monoclinic HoCdMnScO<sub>6</sub> (P2<sub>1</sub>, monoclinic); r2SCAN+U; average volume per atom 11.2 A^3/atom
cubic Nb<sub>15</sub>Fe<sub>16</sub>Sb<sub>16</sub> (I-43m, cubic); GGA-PBEsol; average volume per atom 17.3 A^3/atom
WO3 (P-421c); r2SCAN+rVV10; average volume per atom 12.9 A^3/atom; vs observed: WO3 (P21/c): volume = 13.24 Å³/atom (diffraction)
monoclinic Cu<sub>4</sub>FeTiO<sub>6</sub> (C2/m, monoclinic); r2SCAN+U; average volume per atom 11.7 A^3/atom
monoclinic MgBe<sub>7</sub>S<sub>8</sub> (C2, monoclinic); r²SCAN; average volume per atom 15.3 A^3/atom
orthorhombic VTeF (Cmc2<sub>1</sub>, orthorhombic); r2SCAN+rVV10; average volume per atom 18.6 A^3/atom
trigonal Sn<sub>4</sub>As<sub>2</sub>Se (P-3m1, trigonal); r2SCAN+rVV10; average volume per atom 25.1 A^3/atom
hexagonal Laves phase FeBe<sub>2</sub>; r²SCAN; average volume per atom 8.6 A^3/atom; vs observed: volume = 8.84 Å³/atom (diffraction)